Calculated properties

GaSnTaO6 (Pbcn) / HSE06 / computed least direct gap 5.26 eV / energy above competing phases 30 meV/atom
AlCsTe2 (C2/c) / HSE06 / computed least direct gap 3.11 eV / computed band gap with spin-orbit coupling 2.82 eV / density 4.02 g/cm³ / energy above competing phases -95 meV/atom
Mg5Bi2Te2 (P-4m2) / HSE06 / computed least direct gap 1.32 eV / computed band gap with spin-orbit coupling 0.76 eV
Sn2Zn3Rb2S8 (C2) / HSE06 / computed least direct gap 2.58 eV / computed band gap with spin-orbit coupling 2.55 eV
kesterite-type CZSiS / HSE06 / computed least direct gap 2.99 eV [measured: Cu2ZnSiS4 (wurtz-stannite, Pmn21): smallest direct gap 3.32 eV (300 K)]
BiYO4 (P2/c) / HSE06 / computed least direct gap 2.22 eV
Mo2Nb2O11 (Imm2) / HSE06 / computed least direct gap 4.02 eV
Mg9Te2Se5S2 (Pmn21) / HSE06 / computed least direct gap 2.32 eV / computed band gap with spin-orbit coupling 2.21 eV
lead orthogermanate (Pb2GeO4) (P42/mbc) / HSE06 / computed least direct gap 2.97 eV
GdNaI4 (P2/m) / HSE06 / computed least direct gap 3.41 eV
Hf3In2O9 (C2) / HSE06 / computed least direct gap 4.60 eV
TcNbTe (F-43m) / HSE06 / computed least direct gap 1.54 eV / computed band gap with spin-orbit coupling 0.58 eV
VCuO3 (Pna21) / r2SCAN+U / computed least direct gap 0.96 eV
InCsSe2 (C2/c) / HSE06 / computed least direct gap 2.96 eV
Nb3CuO8 (Cmcm) / HSE06 / computed least direct gap 2.62 eV / computed band gap with spin-orbit coupling 2.06 eV [measured: Nb3CuO8 (P21/c): smallest direct gap 1.45 eV (powder, optical absorption edge), band gap 1.27 eV (powder, optical absorption edge)]
MoHgSe2 (P-6m2) / HSE06 / computed least direct gap 0.68 eV / computed band gap with spin-orbit coupling 0.63 eV
stannic sulfide (SnS2) (Fd-3m) / HSE06 / computed least direct gap 2.17 eV [measured: SnS2 (CdI2 type (C6), P-3m1): smallest direct gap 2.88 eV (direct transition, optical absorption)]
magnesium metavanadate (MgV2O6) (P-3) / r2SCANh / computed least direct gap 3.88 eV / density 4.00 g/cm³ / energy above competing phases 37 meV/atom
yttrium monoaluminate (YAlO3) (Ia-3) / HSE06 / computed least direct gap 6.17 eV
AlSr3LiAs2Se2 (P2/m) / r2SCAN / computed least direct gap 1.29 eV
CoCa2NaN3 (Cmcm) / HSE06 / computed least direct gap 1.49 eV
NbTaO5 (Pnma) / HSE06 / computed least direct gap 4.01 eV / computed band gap with spin-orbit coupling 3.75 eV
rubidium perchlorate (RbClO4) (I41/amd) / HSE06 / computed least direct gap 7.77 eV
luzonite Ga0.75Al0.25As / HSE06 / computed least direct gap 1.74 eV / computed band gap with spin-orbit coupling 1.63 eV [measured: Ga0.75Al0.25As (alloy, F-43m): band gap 1.81 eV (film, 300 K, direct, reflectivity)]
ZnNdAsO (P4/nmm) / HSE06 (remark: 4f levels left out) / computed least direct gap 1.64 eV / computed band gap with spin-orbit coupling 1.53 eV [measured: optical gap 1.9 eV (roughly, at an unstated temperature, by optical measurement), band gap 1.9 eV (optical)]
Na2Cd3SnO6 (C2/m) / HSE06 / computed least direct gap 2.40 eV / computed band gap with spin-orbit coupling 2.27 eV
BiLa3Se3 (P213) / HSE06 / computed least direct gap 1.28 eV / computed band gap with spin-orbit coupling 1.05 eV
Ga5Li3N6 (Cm) / HSE06 / computed least direct gap 2.81 eV / density 5.15 g/cm³
CsSc4Zr2N7 (R-3m) / r2SCAN / computed least direct gap 1.72 eV
InZnSbTe (Pmn21) / HSE06 / computed least direct gap 1.08 eV
Mo3Li4K4Se7 (Fm-3m) / HSE06 / computed least direct gap 1.61 eV / computed band gap with spin-orbit coupling 1.39 eV
Li3Zn4SbS8 (P-4) / HSE06 / computed least direct gap 1.85 eV